DFT results

Compound	Symmetry	System	experiment	Theory	Remark	Result
LaHgHfBi3	P21/m	-	-	optB86b-vdW	-	density of states within about 0.4 eV of the Fermi level 0.403 states/eV per atom
Ni2AgSn	Cmcm	-	-	DFT-LDA	doubtful: it includes the strain energy of another functional's geometry	energy of formation -0.08 eV/atom
graphite (C)	No. 194	started as P63/mmc	volume = 8.82 Å³/atom (diffraction)	DFT-LDA	-	volume 8.6 Å³/atom
Cu1 Mg1 Ru1 Sc1	No. 216	-	-	revTPSS	-	energy of formation -0.15 eV/atom
ordered PbSe0.25Te0.75	No. 123	-	-	HSE06 hybrid DFT	-	volume 33.4 Å³/atom
Al1 Ga5 P6	No. 21	-	-	r2SCAN meta-GGA	without LO-TO splitting	top optical phonon 448 cm-1
Rh6ZnGaSn4	P6/mmm	-	-	GGA-PBEsol	-	energy of formation -0.36 eV/atom
In1 N1 Zr2	No. 166	-	-	SevenNet-0 (machine-learned potential)	-	lowest optical phonon at the zone centre (negative if imaginary) 69.14 cm⁻¹
Sn2BiSbSe5	Cm	-	-	GGA-PBEsol	without LO-TO splitting	top optical phonon 160 cm-1
Br3 I3 Li2 Te1	No. 8	-	-	optB88-vdW	-	bulk modulus 14 GPa
Cd1 Ga1 Zr4	No. 97	-	-	GGA-PBEsol	-	calculated band gap 0.00 eV
NaCl-type YP	-	-	band gap = 1.0 eV	BLYP	-	calculated band gap 0.00 eV
Br4 Na2 Sn1	No. 65	-	-	r2SCAN meta-GGA	-	volume 31.1 Å³/atom
RbYSeTe	R3m	-	-	PET-MAD-S 1.6 (machine-learned potential)	-	lowest optical phonon at the zone centre (negative if imaginary) 71.11 cm⁻¹; mean lattice thermal conductivity at 300 K 2.594 W/(m K); lattice thermal conductivity across the c axis at 300 K 3.019 W/(m K); lattice thermal conductivity along the c axis at 300 K 1.742 W/(m K); mean lattice thermal conductivity at 300 K with a single isotope of each element 2.624 W/(m K)
Cd2 Hf1 O4	No. 12	+2.25% biaxial strain in the (001) plane, other dimensions held	-	GGA-PBEsol	-	calculated smallest direct gap 1.631 eV
L21 TaCo2Al	-	-0.75% uniaxial strain along [110]	unstrained TaCo2Al (Fm-3m): saturation moment per atom = 0.375 μB	TPSS	-	net moment 0.50 μB/atom
Co2 Ge1 Ir1 Si2	No. 99	-	-	HISS	-	density of states within about 0.2 eV of the Fermi level 0.271 states/eV per atom
BeAg2TiO4	I-42m	-	-	GGA-PBEsol	-	volume 11.8 Å³/atom
Ba1 Pb1 S1 Se1	No. 160	-	-	mTASK	-	calculated band gap 3.22 eV
Br3 Zn1	No. 5	-	-	HSE12	-	bulk modulus 4 GPa
Hf2 S1	No. 194	+1.5% biaxial strain in the (0001) plane, other dimensions held	-	HSE06 hybrid DFT	-	calculated band gap 0.00 eV
Al6 Ni1 Ru5	No. 123	-	-	r2SCAN meta-GGA	-	volume 13.0 Å³/atom
Cu2 Sc3 Zn1	No. 123	-0.5% uniaxial strain along [110]	-	r2SCAN meta-GGA	-	mean transverse strain 0.136 %
As1 Mg2 P1 Sr1	No. 156	-	-	r2SCAN meta-GGA	-	volume 24.1 Å³/atom